DFT results

compound & space group & system & theory & remark & result & experiment \\
\hline
YVS3 & Pnma & at 300 K & DFT-r2SCAN & - & single-grain lattice thermal conductivity κ$_{l}$ (a axis, 100 nm grain) 2.5 W/m-K; lattice contribution to the thermal conductivity along b within one grain of size 100 nm 2.1 W/m-K; lattice thermal conductivity κ$_{L}$ of an individual 100 nm crystallite along the c axis 1.8 W/m-K & - \\
cesium hexachloroprotactinate(IV) & Fm-3m, #225 & - & r2SCAN+rVV10 & - & first moment of the normalized cesium partial phonon density of states 49 cm^-1; first moment of the normalized protactinium partial phonon density of states 103 cm^-1; first moment of the normalized chlorine partial phonon density of states 146 cm^-1 & - \\
Mg$_{2}$NiO$_{3}$ & C2/m, #12 & at 600 K & r2SCAN+U & - & frequency below which phonons contribute 50% of κ$_{L}$ in 100 nm grains 149 cm^-1; frequency below which phonons contribute 90% of κ$_{L}$ in 100 nm grains 390 cm^-1 & - \\
CaFe$_{2}$NP & Cmcm, #63 & - & DFT-r2SCAN & - & first moment of the normalized calcium partial phonon density of states 223 cm^-1; first moment of the normalized iron partial phonon density of states 227 cm^-1; first moment of the normalized phosphorus partial phonon density of states 309 cm^-1; first moment of the normalized nitrogen partial phonon density of states 489 cm^-1 & - \\
BaTe$_{4}$Y$_{2}$ & Pnma, #62 & at 600 K & r2SCAN+rVV10 & - & third- to second-order force ratio F$_{3}$/F$_{2}$ in percent at classical thermal displacements 28; 4ph percentage of the scattering rate of heat-carrying modes 14; percentage contribution of tunneling to thermal conductivity 22 & - \\
CrCuO$_{12}$V$_{4}$ & C2, #5 & - & r2SCAN+U and HSE06 & - & maximum longitudinal piezoelectric coefficient e$_{33}$* 0.20 C/m2; longitudinal d$_{max}$ 3.5 pC/N; highest piezoelectric d constant for shear deformation 6.7 pC/N; hydrostatic charge coefficient d$_{h}$ (absolute value) 0.3 pC/N; max. longitudinal piezo voltage constant g 39.1 mV m/N; maximum k_t² 0.4 % & - \\
AsCuSr & P6$_{3}$/mmc, #194 & valence-band holes & r2SCAN with spin–orbit coupling & The undoped crystal's own electrons and holes change the coefficient by 10 μV/K or more up to 10¹⁹ per cm³ at 300 K, up to 10¹⁹ at 600 K and up to 10²⁰ at 900 K, and the second set's often at heavier doping and lower temperature too. Those values hang on the gap, and on giving electrons and holes the same relaxation time. r2SCAN usually makes a gap too narrow. HSE06 gives these bands a gap of 0.49 eV & maximum S²σ/τ at 300 K 4.8 ×10¹⁰ W/(m K² s); maximum S²σ/τ at 600 K 13 ×10¹⁰ W/(m K² s); maximum S²σ/τ at 900 K 23 ×10¹⁰ W/(m K² s) & - \\
BaClNO$_{3}$ & Pnma, #62 & - & DFT-r2SCAN & - & electron Fröhlich parameter α$_{e}$ 8.42; hole Fröhlich parameter α$_{h}$ 9.58; mean LO phonon frequency ω$_{LO}$ 28 meV & - \\
Ba$_{2}$O$_{6}$SeSr & Fm-3m, #225 & - & DFT-r2SCAN & - & wavenumber of the most intense infrared band 446 cm^-1; absolute infrared intensity of the most intense band 3323 km/mol; sum of infrared (IR) band intensities 7155 km/mol; ω$_{LO}$,max 689 cm^-1 & - \\
ThCr2Si2-type As$_{2}$BaNi$_{2}$ & - & - & DFT-r2SCAN & without LO-TO splitting & highest Γ-point phonon frequency 245 cm^-1 & highest zone-centre phonon = 235.2 cm⁻¹ (tetragonal ThCr2Si2-type, single crystal, 300 K, polarised Raman scattering) \\
O$_{6}$TeY$_{2}$ & P2$_{1}$/c, #14 & - & DFT-r2SCAN & - & single-axis rms displacement u$_{rms}$ (Y, 298 K) 0.072 angstrom; single-axis rms displacement u$_{rms}$ (Te, 298 K) 0.062 angstrom; single-axis rms displacement u$_{rms}$ (O, 298 K) 0.086 angstrom & - \\
Tb3CuSiS7 & P63, no. 173 & - & DFT-r2SCAN & - & largest thickness-shear coupling k² 12.4 %; maximum effective transverse piezoelectric coefficient e$_{31}$,f 1.18 C/m2; largest energy harvesting figure of merit e$_{31}$,f²/ε 8.4 GPa & - \\
BiCa$_{2}$NbO$_{6}$ & Cmc2$_{1}$, #36 & at 300 K & DFT-r2SCAN & - & single-grain lattice thermal conductivity κ$_{l}$ (a axis, 100 nm grain) 1.1 W/m-K; lattice contribution to the thermal conductivity along b within one grain of size 100 nm 0.82 W/m-K; lattice thermal conductivity κ$_{L}$ of an individual 100 nm crystallite along the c axis 1.4 W/m-K & - \\
suolunite (Ca2Si2O5(OH)2·H2O) & Fdd2 & - & DFT-r2SCAN & signs depend on the cell's orientation & piezoelectric modulus e$_{15}$ -0.12 C/m2; piezoelectric modulus e$_{24}$ -0.11 C/m2; piezoelectric modulus e$_{31}$ -0.25 C/m2; piezoelectric modulus e$_{32}$ -0.32 C/m2; piezoelectric modulus e$_{33}$ -0.82 C/m2 & - \\
BaNi2S4 & P21/m & electrons & r2SCAN with spin–orbit coupling & The undoped crystal's own electrons and holes change the coefficient by 10 μV/K or more up to 10¹⁸ per cm³ at 600 K and up to 10¹⁹ at 900 K, and the second set's often at heavier doping and lower temperature too. Those values hang on the gap, and on giving electrons and holes the same relaxation time. r2SCAN usually makes a gap too narrow. HSE06 gives these bands a gap of 1.95 eV & thermoelectric power at 300 K and a carrier density of 1e+18 cm⁻³ -604 uV/K; thermoelectric power at 300 K and a carrier density of 1e+19 cm⁻³ -407 uV/K; thermoelectric power at 300 K and a carrier density of 1e+20 cm⁻³ -217 uV/K; thermoelectric power at 300 K and a carrier density of 1e+21 cm⁻³ -58 uV/K & - \\
sinoite (disilicon dinitride oxide) & - & - & DFT-r2SCAN & - & specific heat capacity at constant volume c$_{V}$ (T = 298 K) 0.673 J/g·K & - \\